{"formula": "Ni1 Pt5", "sg": "No. 123", "xc": "AM05", "remark": "doubtful", "net moment [μB per atom]": 0.1}
{"formula": "BaMnWO6", "sg": "P312", "case": "+2% uniaxial strain along [11-20]", "xc": "DFT (PBEsol)", "net moment [μB per atom]": 0.3}
{"formula": "Al3 Co4 Ge1", "sg": "No. 123", "case": "-2% biaxial strain in the (001) plane", "xc": "DFT (PBEsol)", "net moment [μB per atom]": 0.1}
{"formula": "Fe1 Pt1 Rh1 V1", "sg": "No. 47", "case": "+1% uniaxial strain along [001], other dimensions held", "xc": "r2SCAN+rVV10", "remark": "doubtful", "net moment [μB per atom]": 0.4}
{"formula": "L12-ordered CoPt3", "xc": "r2SCAN+rVV10", "net moment [μB per atom]": 0.7, "observed": "saturation moment per atom 0.61 μB"}
{"formula": "Co1 Cr1 N2", "sg": "No. 186", "case": "on the lattice of CoMoN2", "xc": "r2SCAN meta-GGA", "net moment [μB per atom]": 0.7}
{"formula": "Br2 O2 Sm1 Y1", "sg": "No. 74", "xc": "DFT (PBEsol)", "net moment [μB per atom]": 0.8}
{"formula": "FePtPdCu", "sg": "F222", "xc": "r2SCAN meta-GGA", "net moment [μB per atom]": 1.0}